DFT results

When a BaAu$_{2}$(100) slab (I4$_{1}$/amd) (8.9 Å thick layer) is calculated with hybrid DFT (HSE06) (remark: doubtful: it includes the strain energy of another functional's geometry), the γ$_{surf}$ is 0.64 J/m2. When a RhIn$_{4}$(001) slab (P4/mmm) (12.0 Å thick layer) is calculated with DFT (r2SCAN), the ⟨d$_{NN}$⟩ is 2.726 Å, the height difference between the highest and lowest nuclei in the film is 9.010 Å and the min. internuclear distance is 2.704 Å. We ran DFT (r2SCAN) on TaTcIrAl (F-43m) and found that its density of electronic states g(E) within roughly 0.2 eV on either side of the Fermi level is 0.027 states/eV per atom. When MgLaSi$_{2}$ (I4$_{1}$/amd) is calculated with vdW-DF, the density of electronic states g(E) within roughly 0.4 eV on either side of the Fermi level is 0.273 states/eV per atom. When a Ti$_{2}$Ag$_{5}$(110) slab (I4/mmm) (8.2 Å thick layer) is calculated with DFT (r2SCAN), the WF is 4.02 eV. Measurements on undoped MnBiVO5 (P-1) find a band gap of 1.8 eV (powder, diffuse reflectance). We ran EV93 on Sn substituting for V in MnBiVO5 (P-1) (1 in 4) and found that its theoretical largest energy gap near the Fermi level is 0.747 eV and its theoretical E$_{gap}$ (HOMO-LUMO) is 0.747 eV. We ran DFT (r2SCAN) on neutral Nb$_\text{Ru}$ in Nb$_{6}$RuIn (Pm-3) (simulation box of 32 atoms) and found that its density of electronic states g(E) within roughly 0.4 eV on either side of the Fermi level is 0.704 states/eV per atom. We ran r2SCAN+rVV10 on a Co$_{2}$Ni$_{3}$(10-11) slab (R-3m) (8.4 Å thick layer) and found that its density of electronic states g(E) within roughly 0.2 eV on either side of the Fermi level is 1.004 states/eV per atom, its electron spin polarization in an energy window around E$_{F}$ is -72.29 % and its largest on-site spin moment is 2.101 Bohr magnetons. When a BaMgBiH(11-20) slab (P3m1) (12.0 Å thick layer) is calculated with DFT-PBEsol, the theoretical E$_{g}$ (direct) is 1.065 eV. When Y$_{8}$ZnAl$_{2}$ (C2/m) is calculated with DFT (r2SCAN), the mean atomic volume is 27.9 A^3/atom. We ran DFT (r2SCAN) on neutral W$_\text{Mo}$ in ordered NbW$_{0.5}$Mo$_{0.5}$ (P4/mmm) (simulation box of 32 atoms) and found that its density of electronic states g(E) within roughly 0.4 eV on either side of the Fermi level is 0.659 states/eV per atom. When a Mg$_{2}$TaN$_{3}$(110) slab (C2/c) (9.9 Å thick layer) is calculated with r2SCAN+SOC, the valence band maximum below the vacuum level is 4.50 eV. We ran hybrid DFT (HSE06) on the (10-10) surface of Fe2Co3Ga (P-3m1) (6.9 Å film) and found that its WF is 4.15 eV. When Ti$_\text{Zr}$ in ZrNbAl$_{4}$ (F-43m) (1 of 4 replaced) is calculated with DFT (r2SCAN), the lattice parameter a is 7.332 Å, the mean dopant-site bond length (CN = 16) is 3.053 Å and the ΔV$_{atom}$/V$_{atom}$ is -1.271 %. When Fe$_{3}$Ir (Pmmn) is calculated with PBEsol+SOC, the magnetic moment is 0.00 μB per atom. When neutral H$_\text{i}$ in Sc$_{3}$Au$_{2}$CuZn$_{3}$ (P31m) (27-atom supercell, elemental reference states) is calculated with PET-MAD-S 1.6 (machine-learned potential) (remark: doubtful: it relaxed to a cell whose proportions differ from the given one's by over 8%), the defect formation enthalpy ΔH$_{f}$ is -0.05 eV. When Bi$_\text{Pb}$ in YCuPbS$_{3}$ (Pnma) (1 of 8 replaced) is calculated with DFT (r2SCAN), the theoretical largest energy gap near the Fermi level is 0.773 eV and the theoretical E$_{gap}$ (HOMO-LUMO) is 0.371 eV. We ran r2SCAN+rVV10 on neutral V$_\text{Br}$ (site 1 of 3) in ZrIBr$_{2}$ (Amm2) (32-atom supercell, elemental reference states) and found that its defect formation enthalpy ΔH$_{f}$ is 4.16 eV. When MgAgO$_{2}$ (Cmmm) is calculated with MS0, the mean atomic volume is 11.8 A^3/atom. We ran MACE-MPA-0 (machine-learned potential) on S$_\text{Te}$ (site 1 of 2) in ordered BeSe$_{0.25}$Te$_{0.75}$ (P-4m2) (1 of 24 replaced) and found that its substitution energy is -0.86 eV. When a Nb$_{3}$MoRu$_{2}$(010) slab (Cmmm) (13.4 Å thick layer) is calculated with HISS, the density of electronic states g(E) within roughly 0.2 eV on either side of the Fermi level is 0.473 states/eV per atom. When NbMoCoAl9 (P312) is calculated with HSE03, the density of electronic states g(E) within roughly 0.4 eV on either side of the Fermi level is 0.440 states/eV per atom. When neutral Al$_\text{Y}$ (next to 2 Al and 5 Ga) in ordered YGa$_{0.75}$Al$_{0.25}$ (Pmm2) (simulation box of 32 atoms) is calculated with r2SCAN+SOC, the density of electronic states g(E) within roughly 0.4 eV on either side of the Fermi level is 0.661 states/eV per atom. We ran hybrid DFT (HSE06) on Na$_{2}$Ga$_{2}$SSe$_{3}$ (C2) and found that its theoretical largest energy gap near the Fermi level is 3.087 eV and its theoretical E$_{gap}$ (HOMO-LUMO) is 3.087 eV. When a Pd$_{2}$Cu(101) slab (I4/mmm) (13.2 Å thick layer) is calculated with hybrid DFT (HSE06), the theoretical bandgap energy is 0.00 eV. We ran PET-OMAD-S (machine-learned potential) on Ca3N2 (C2/m) and found that its mean atomic volume is 16.8 A^3/atom. When Zr$_\text{Nb}$ in Sr$_{2}$AlNbO$_{6}$ (Fm-3m) (1 of 4 replaced) is calculated with DFT-PBEsol, the theoretical largest energy gap near the Fermi level is 3.030 eV and the theoretical E$_{gap}$ (HOMO-LUMO) is 0.000 eV. When a neutral Sn vacancy in a sheet of ZrTiSnS6 (36-atom cell) is calculated with hybrid DFT (HSE06), the electron affinity χ is 5.43 eV. We ran HSE06+D3 on a freestanding sheet of ordered GaTe$_{0.5}$S$_{0.5}$ (P-3m1) (thickness of 4 layers) and found that its theoretical bandgap energy is 1.54 eV. When Zn substituting for Co (site 5 of 5) in Co5Ag3 (P3m1) (20% Zn) is calculated with DFT-PBEsol, the density of electronic states g(E) within roughly 0.4 eV on either side of the Fermi level is 0.757 states/eV per atom, the electron spin polarization in an energy window around E$_{F}$ is -56.85 %, the total spin magnetic moment of the cell is 6.808 Bohr magnetons and the largest on-site spin moment is 1.790 Bohr magnetons. We ran optPBE-vdW on neutral V$_\text{Al}$ in Ir$_{7}$Al (Fm-3m) (simulation box of 32 atoms) (remark: doubtful) and found that its density of electronic states g(E) within roughly 0.4 eV on either side of the Fermi level is 0.875 states/eV per atom. When neutral Co$_\text{Ni}$ in L10 CoNi (simulation box of 32 atoms) is calculated with DFT-PBEsol, the density of electronic states g(E) within roughly 0.4 eV on either side of the Fermi level is 1.149 states/eV per atom, the electron spin polarization in an energy window around E$_{F}$ is -68.33 %, the total spin magnetic moment of the cell is 38.22 Bohr magnetons and the largest on-site spin moment is 1.679 Bohr magnetons.